We ran r2SCAN on Mn2Ni5Ge (space group P4/mmm) and found that its atomic volume is 11.7 Å^3/atom.
We ran r2SCANh on Mg15CdZn8Se16S8 (space group P1) and found that its atomic volume is 23.9 Å^3/atom.
We ran r2SCAN on TaMo3B2C2 (space group Amm2) and found that its atomic volume is 10.5 Å^3/atom.
When Sb2O2(SeO3) (space group Aem2) is calculated with r2SCAN+rVV10, the atomic volume is 14.8 Å^3/atom.
We ran r2SCAN on ZrTi2Sn intermetallic (space group Cmcm) (nonmagnetic calculation) and found that its atomic volume is 19.3 Å^3/atom.
We ran rev-vdW-DF2 on Bi2SeS2 (space group R-3m) and found that its atomic volume is 27.2 Å^3/atom.
We ran r2SCAN on Ca3Pt2 intermetallic (space group R-3) and found that its atomic volume is 25.0 Å^3/atom.
We ran r2SCAN on LiRu3Al4 intermetallic (space group Im-3m) and found that its atomic volume is 13.3 Å^3/atom.
When AgGa2PSe2 (space group I-4m2) is calculated with r2SCAN+rVV10, the atomic volume is 22.9 Å^3/atom.
When hafnium disilicide (space group Fddd) is calculated with r2SCAN, the atomic volume is 16.0 Å^3/atom. When HfSi2 (Cmcm) is measured, the volume is 16.23 Å³/atom (diffraction).
When the yttrium gallium aluminum phosphide YGa12Al3P16 (space group I-43m) is calculated with r2SCANh, the atomic volume is 20.9 Å^3/atom.
We ran r2SCAN on the yttrium nickel phosphide YNi3P2 (space group Pmmn) and found that its atomic volume is 13.3 Å^3/atom.
When the yttrium aluminum carbide YAlC (space group Cmcm) is calculated with r2SCAN, the atomic volume is 16.4 Å^3/atom.
When MgTe2O5 (space group Pbcn) is calculated with r2SCAN+rVV10, the atomic volume is 14.3 Å^3/atom. Measurements on MgTe2O5 (Pbcn) find a volume of 14.44 Å³/atom (295 K, diffraction).
We ran r2SCAN on Li4Cu3Mn5O16 (space group C2/m) and found that its atomic volume is 9.7 Å^3/atom.
When Zr5Ge2Te2 (space group Cmce) is calculated with r2SCAN, the atomic volume is 21.4 Å^3/atom.
When the lanthanum gold germanide La2Au5Ge3 (space group Ibam) is calculated with r2SCAN, the atomic volume is 21.3 Å^3/atom.
When Mn2Ru3Al6 intermetallic (space group I4/mmm) is calculated with r2SCAN, the atomic volume is 13.6 Å^3/atom.
When Sc4Fe3Ga16 intermetallic (space group P4/mmm) is calculated with r2SCAN, the atomic volume is 16.3 Å^3/atom.
When FeNiPt6 intermetallic (space group P4/mmm) is calculated with r2SCAN, the atomic volume is 14.5 Å^3/atom.
We ran r2SCAN on LiPr2Ir2 intermetallic (space group Immm) and found that its atomic volume is 21.5 Å^3/atom.
When Cu3NbSe2S2 (space group Cmm2) is calculated with HSE06+D3, the atomic volume is 20.6 Å^3/atom.
We ran r2SCAN on CsZnTl4 (space group Cmcm) and found that its atomic volume is 31.7 Å^3/atom.
When the zirconium niobium germanide Zr2NbGe2 (space group P4/mbm) is calculated with r2SCAN, the atomic volume is 18.5 Å^3/atom.